Calculated properties

According to r2SCAN, CaCuO2 (Cmcm) has a modulus of rigidity (G) of 52.5 GPa, a Young's modulus of 137 GPa, a Poisson coefficient of 0.30, a density of 4.52 g/cm3, a bulk modulus B of 101 GPa and a universal anisotropy index A^U of 3.7. Experimentally, CaCuO2 (P4/mmm) has a bulk modulus of 96 GPa.
According to r2SCAN, Ba3Mg (#123) has a modulus of rigidity (G) of 7.3 GPa, a Young's modulus of 17.9 GPa, a Poisson coefficient of 0.22, a density of 3.27 g/cm3, a bulk modulus B of 10.7 GPa and a universal anisotropy index A^U of 0.18.
According to r2SCAN, U3VSb5 (P63/mcm) has a modulus of rigidity (G) of 42.4 GPa, a Young's modulus of 107 GPa, a Poisson coefficient of 0.26, a density of 9.93 g/cm3, a bulk modulus B of 73.0 GPa and a universal anisotropy index A^U of 0.01.
At the r2SCAN level, PdGaO2 (#166) shows a modulus of rigidity (G) of 79.0 GPa, a Young's modulus of 208 GPa, a Poisson coefficient of 0.32, a density of 7.66 g/cm3, a bulk modulus B of 183 GPa and a universal anisotropy index A^U of 1.9.
According to r2SCAN, BiCuPdS3 (P212121) has a modulus of rigidity (G) of 22.8 GPa, a Young's modulus of 60.7 GPa, a Poisson coefficient of 0.33, a density of 6.45 g/cm3, a bulk modulus B of 58.2 GPa and a universal anisotropy index A^U of 0.94.
According to r2SCAN, hexagonal GaN has a modulus of rigidity (G) of 114 GPa, a Young's modulus of 287 GPa, a Poisson coefficient of 0.26, a density of 6.11 g/cm3, a bulk modulus B of 197 GPa and a universal anisotropy index A^U of 0.13. Measurements on it find a shear modulus of 123 GPa (isotropic average of measured elastic constants), a Young's modulus of 305 GPa (hexagonal, Voigt average of measured single-crystal stiffnesses), a Poisson's ratio of 0.183 (298 K), a density of 6.15 g/cm³ (wurtzite) and a bulk modulus of 210 GPa (wurtzite, 300 K, adiabatic, from the measured elastic constants).
At the r2SCAN+rVV10 level, ordered Ba0.5Ca0.5Se (#166) shows a modulus of rigidity (G) of 28.0 GPa, a Young's modulus of 69.8 GPa, a Poisson coefficient of 0.25, a density of 4.54 g/cm3, a bulk modulus B of 46.3 GPa and a universal anisotropy index A^U of 0.70.
According to r2SCAN, SrGeV2O8 (#147) has a modulus of rigidity (G) of 34.7 GPa, a Young's modulus of 79.5 GPa, a Poisson coefficient of 0.15, a density of 3.98 g/cm3, a bulk modulus B of 31.5 GPa and a universal anisotropy index A^U of 1.6.